Simulation summary

- Al$_{2}$TaNbO$_{8}$ in Cm, neutral V$_{O}$ center (site 2 of 8), simulation box of 36 atoms: DFT-HSE06 mean outward shift of the defect site's first shell of neighbours -0.045 Å, largest shift of a host atom 0.133 Å
- Zr3Ni4As2Sb2 in I-42m: GAM hole mass (harmonic mean over directions) 0.774 m_e
- Mn$_{2}$FeAl in F$\bar{4}$3m, neutral Mn$_{Fe}$ center, simulation box of 32 atoms: r2SCAN+rVV10 (remark: doubtful: a reported test of magnetic order or of stability may not show what is said of it) net spin moment of the cell 73.4 μB, largest spin moment on one atom 3.571 μB
- Sc$_{2}$Cu$_{2}$Sn in P4/mbm, (100) face, slab thickness = 7.1 Å: PET-MAD-S 1.6 (machine-learned potential) surface energy 1.6 J/m²
- hexagonal-diamond Ge in P63/mmc: GFN1-xTB (tight binding) volume 24 Å³ per atom [measured: Ge (Fd-3m): volume = 22.64 Å³/atom (298 K, diffraction)]
- V7Pt in Im-3m: DFT-HSE06 density of states within about 0.4 eV of the Fermi level 0.767 states/eV per atom
- AgSn4Sb5 in I4/mmm, (110) surface, 12.0 Å film: HSE12s (remark: doubtful) density of states within about 0.2 eV of the Fermi level 0.373 states/eV per atom
- Hf$_{2}$Ni$_{2}$AlSb in I$\bar{4}$2d: PET-OMat-S (machine-learned potential) (remark: without LO-TO splitting) highest zone-center phonon frequency 315 cm⁻¹
- Ni2Cu3AlIn4 in Cm: MACE-MPA-0 (machine-learned potential) volume 16 Å³ per atom
- MgTaIrZn in F$\bar{4}$3m: MACE-MPA-0 (machine-learned potential) (remark: without LO-TO splitting) highest zone-center phonon frequency 295 cm⁻¹
- Sc$_{6}$PdSi$_{2}$ in P$\bar{6}$2m, (10$\bar{1}$0) face, slab thickness = 18.9 Å: MS1 (remark: doubtful: it includes the strain energy of another functional's geometry) surface energy 1.2 J/m²
- RhCo in P$\bar{3}$m1, (10$\bar{1}$0) face, slab thickness = 9.0 Å: DFT (LDA) net magnetic moment 0.8 μB per atom
- Pt$_{7}$In$_{3}$ in P$\bar{1}$, Ni$_{Pt}$ center (site 1 of 4), site fraction 1/21: DFT-PBEsol substitution energy 0.4 eV
- Ta$_{4}$Mo$_{3}$ in R$\bar{3}$m, (0001) face, slab thickness = 13.1 Å: WC (remark: doubtful: it includes the strain energy of another functional's geometry) surface energy 3.0 J/m²
- Sc$_{2}$Ru$_{3}$Co in R$\bar{3}$m: DFT-PBEsol density of states within about 0.4 eV of the Fermi level 1.053 states/eV per atom, spin polarisation near the Fermi level -14.29 %, largest spin moment on one atom 0.574 μB
- V$_{3}$Cr$_{6}$Mo$_{3}$Ge$_{4}$ in P1: DFT-r2SCAN density 8.360 g/cm³, mean distance to the nearest neighbour 2.397 Å, lattice constant a 6.621 Å, lattice constant b 6.625 Å, lattice constant c 6.644 Å, mean distance from Mo to its 14 nearest neighbours 2.736 Å
- VSnS$_{4}$ in Imma, (110) face, slab thickness = 4.9 Å: DFT-r2SCAN mean distance to the nearest neighbour 2.276 Å, distance between the film's outermost nuclei 3.195 Å, shortest distance between two atoms 2.191 Å
- CoNi$_{2}$Sn$_{4}$ in C2/m, (110) face, slab thickness = 7.6 Å: HSEsol+SOC (remark: doubtful: it includes the strain energy of another functional's geometry) surface energy 1.4 J/m²
- kesterite-type Cu₂ZnGeTe₄, B substituting for Zn, substituted fraction x = 1/5: r2SCAN+rVV10 computed gap between filled and empty levels 0.000 eV
- CaMg6VO8 in P4/mmm, neutral Mg vacancy (site 1 of 3), 32-atom cell: DFT-PBEsol computed gap between filled and empty levels 0.000 eV
- CsNaHgS$_{2}$ in C2/m, neutral H$_{i}$ center, vs. pure elements, 30 atoms/cell: DFT (LDA) (remark: doubtful: it includes the strain energy of another functional's geometry) formation energy 1.0 eV
- La2Ni2O5 in P42/m: TM mean electron effective mass 1.97 electron masses
- BaPdGeSi2 in I4mm, Pb substituting for Ge, 1 in 5: DFT-PBEsol density of states within about 0.4 eV of the Fermi level 0.333 states/eV per atom
- Sn$_{2}$PbGe$_{2}$STe$_{4}$ in P1: DFT-r2SCAN mean distance from Pb to its nearest neighbour 2.949 Å
- NdFe4Al8 in I4/mmm, no. 139: DFT-r2SCAN density of states within about 0.4 eV of the Fermi level 0.546 states/eV per atom, spin polarisation near the Fermi level -28.61 %, largest spin moment on one atom 2.630 μB
- In$_{4}$PAsSb$_{2}$ in I$\bar{4}$2m, Mg$_{In}$ center, site fraction 1/16: DFT-HSE06 (remark: doubtful: it includes the strain energy of another functional's geometry) substitution energy 0.2 eV
- InRhF$_{6}$ in C2/m, ultrathin sheet, 1-layer: r2SCAN-L computed smallest direct gap 1.930 eV
- VTeI in P2$_{1}$/m: HSE06+D3 net magnetic moment 0.7 μB per atom
- Fr$_{3}$Bi in Fm$\bar{3}$m, (110) face, slab thickness = 6.6 Å: DFT-r2SCAN surface energy 0.1 J/m²
- Ti$_{2}$TaRh$_{3}$ in P4/mmm, (110) face, slab thickness = 4.1 Å: DFT-r2SCAN computed band gap 0.0 eV
- Ag2WSe4 in I-42m, sheet, 1 layer: r2SCAN+rVV10 cleavage energy 0.3 J/m²
- Yb$_{2}$MnS$_{4}$ in I4$_{1}$/amd: HISS largest spin moment on one atom 4.340 μB